First-principles data

Formula & Space group & Case & Functional & Remark & ω_max(Γ) [cm^-1] & measured \\
\hline
BiSbSe₃ & - & two-dimensional (2D) nanosheet & PBEsol & without LO-TO splitting & 201 & - \\
trigonal HfTiS₄ & P-3m1 & - & MACE-MPA-0+D3(BJ) (machine-learned potential) & without LO-TO splitting & 350 & - \\
trigonal LuCuNCl & P3m1 & - & PBEsol & without LO-TO splitting & 637 & - \\
Bi2S3 & - & sheet & LDA & without LO-TO splitting & 268 & - \\
Sb₂SeTe₂ & - & two-dimensional (2D) nanosheet, +1% biaxial strain in its plane & PET-OMat-S (machine-learned potential) & without LO-TO splitting & 169 & - \\
TiSiO4 & Cmmm & - & PET-OMat-S (machine-learned potential) & without LO-TO splitting & 830 & - \\
hexagonal NbAl₅ & P6₃22 & +1.6% uniaxial strain along [0001] & r2SCAN & without LO-TO splitting & 360 & - \\
hexagonal Pd₂SeTe & P-6m2 & -2% biaxial strain in the (0001) plane & PBE & without LO-TO splitting & 161 & - \\
w-boron nitride & - & +0.75% biaxial strain in the (0001) plane & PBE & without LO-TO splitting & 1102 & unstrained BN (hexagonal, AA' stacking, P63/mmc): highest zone-centre phonon 1366 cm⁻¹ (Raman spectroscopy) \\
hexagonal LuGaO₃ & P6₃/mmc & -3.6% uniaxial strain along [1-100] & MACE-MPA-0+D3(BJ) (machine-learned potential) & without LO-TO splitting & 676 & - \\
Sb₂SSeTe & - & two-dimensional (2D) nanosheet & MACE-MPA-0 (machine-learned potential) & without LO-TO splitting & 224 & - \\
BaSnS3 & P63/mmc & - & PBEsol & without LO-TO splitting & 342 & - \\